Li2SrSiS4 (I-42m): theory against experiment

### Lattice constant c
| source | value | notes |
|---|---|---|
| DFT-r2SCAN | 7.768 Å | calculated |
| measured | 7.689 Å | single crystal, 296 K, single-crystal X-ray diffraction |

### Lattice constant a
| source | value | notes |
|---|---|---|
| DFT-r2SCAN | 6.495 Å | calculated |
| measured | 6.469 Å | single crystal, 296 K, single-crystal X-ray diffraction |

### Density
| source | value | notes |
|---|---|---|
| DFT-r2SCAN | 2.61 g/cm³ | calculated |
| DFT-HSE06 | 2.62 g/cm³ | calculated |
| r2SCANh | 2.62 g/cm³ | calculated |
| DFT-PBE | 2.58 g/cm³ | calculated |
| r2SCAN+rVV10 | 2.65 g/cm³ | calculated |
| HSEsol | 2.7 g/cm³ | calculated |
| measured | 2.661 g/cm³ | tetragonal, X-ray density |